DFT results

| crystal | space group | system | functional | remark | result | measured |
|---|---|---|---|---|---|---|
| Mg4ScAlO7 | P63/mmc | - | rigid-ion Morse (force field) | - | C$_{44}$ 41.07 GPa; Voigt-Reuss-Hill Poisson ratio ν$_{VRH}$ 0.356; polycrystalline longitudinal sound velocity 8.287 km s⁻¹; polycrystalline transverse sound velocity 3.916 km s⁻¹; θ$_D$ from the mean sound velocity 583.6 K | - |
| Ba$_2$SnP$_2$ | Immm, no. 71 | - | MACE-MPA-0 (machine-learned potential) | - | formation energy per atom -0.75 eV/atom | - |
| LuGaO$_3$ | Imma, no. 74 | - | GGA-PBEsol | - | conduction-band effective mass 0.37 m_e | - |
| C$_7$H$_8$O$_2$Te | P-1, no. 2 | - | HSE06+D3 | - | cell length a 7.911 angstrom; lattice constant b 8.027 angstrom; c-axis length 8.086 angstrom; ρ 2.107 g/cc; mean NN distance 1.201 angstrom; shortest bond length from O to its first coordination sphere 1.236 angstrom | - |
| CoAlSi | Pnma, no. 62 | - | PET-OMat-S (machine-learned potential) | - | frequency of the lowest Γ-point optical mode (negative values denote imaginary frequencies) 115.3 1/cm | - |
| Cs$_2$SF$_2$Br$_4$ | I4/mmm, no. 139 | - | HSE06 | - | computed band gap 2.35 eV | - |
| HgTa2O6 | P42/mnm | - | BEEF-vdW | - | atomic volume 13.3 A^3/atom | - |
| Hf$_3$ZrC$_2$S$_2$ | P3m1, no. 156 | - | vdW-DF-cx | - | electronic density of states near the Fermi level (within about 0.4 eV) 0.207 states/eV per atom | - |
| Ni$_2$CoCuSn$_4$ | P-3m1, no. 164 | - | MACE-MPA-0 (machine-learned potential) | - | incompressibility 101 GPa | - |
| ZrV$_2$N | P4/nmm, no. 129 | - | PBEsol+DMFT | - | largest paramagnetic-state d-shell local moment at long times 0.392 μ_B; highest instantaneous on-site magnetic moment of the d electrons 1.916 μ_B; quasiparticle mass enhancement factor m*/m$_b$ 1.327 | - |
| ScCo$_2$Ga$_4$ | R-3m, no. 166 | - | MACE-MPA-0 (machine-learned potential) | without LO-TO splitting | top zone-centre optical mode 271 1/cm | - |
| SnGe$_4$Si$_7$ | P3m1, no. 156 | under biaxial strain of +3% in the (0001) plane | r²SCAN | - | strain perpendicular to the (0001) plane -1.051 % | - |
| Ag$_2$InGaS$_4$ | I-42m, no. 121 | - | LDA (VWN) | - | computed band gap 0.25 eV | - |
| C4H7I2NS2 | Cc | - | PBEsol+D3 | - | direction-averaged hole mass m$_h$ (harmonic mean) 2.204 m_e | - |
| MgZrCoRh | P-42m, no. 111 | - | r²SCAN+rVV10 | - | electronic density of states near the Fermi level (within about 0.4 eV) 0.372 states/eV per atom | - |
| C$_6$H$_3$Cl$_3$ | C2/c, no. 15 | under biaxial strain of -1.6% in the (001) plane | HSE06+D3 | - | computed band gap 4.83 eV | - |
| ordered AlAs$_{0.75}$Sb$_{0.25}$ | R3m, no. 160 | - | GGA-PBEsol | - | atomic volume 24.5 A^3/atom | - |
| NaZrPO$_5$ | C2/c, no. 15 | under biaxial strain of +1.2% in the (001) plane | r²SCAN | - | cell length a 7.018 angstrom; lattice constant b 8.844 angstrom; c-axis length 7.449 angstrom; ρ 3.599 g/cc; mean NN distance 1.739 angstrom; shortest bond length from P to its first coordination sphere 1.540 angstrom | - |
| Sc$_3$Mn$_2$Ag | P4/mmm, no. 123 | - | rev-vdW-DF2 | - | magnetic moment per atom 0.50 Bohr magnetons per atom | - |
| CoPdAs | P4/nmm, no. 129 | - | r²SCAN | - | atomic volume 13.7 A^3/atom | - |
| nitrogen | R-3c, no. 167 | under +1.2% shear between [1-100] and [11-20] | GW (G0W0 from r²SCAN) | - | computed band gap 13.56 eV | N2 (Pa-3): optical gap = 8.5 eV (film, 6 K, VUV absorption) |
| Sc4Au3Cu | P4/mmm | - | mBEEF | - | electronic density of states near the Fermi level (within about 0.2 eV) 0.611 states/eV per atom | - |
| FeTaTe$_3$ | P2$_1$/m, no. 11 | ferromagnetic (010) planes stacked antiferromagnetically | LDA | - | magnetic moment per atom 0.00 Bohr magnetons per atom | - |
| Ga6As3P2Sb | Cm | +2% uniaxial strain along [001] | HSE06 | - | onset energy of strong light absorption (abs. coeff. 10/μm) 1.838 eV; optical reflectivity at a wavelength of 589 nm 40.71 %; 589 nm refractive index 4.383; imaginary refractive index (589 nm) 0.771; 193 nm refractive index 1.389; imaginary refractive index (193 nm) 2.780 | - |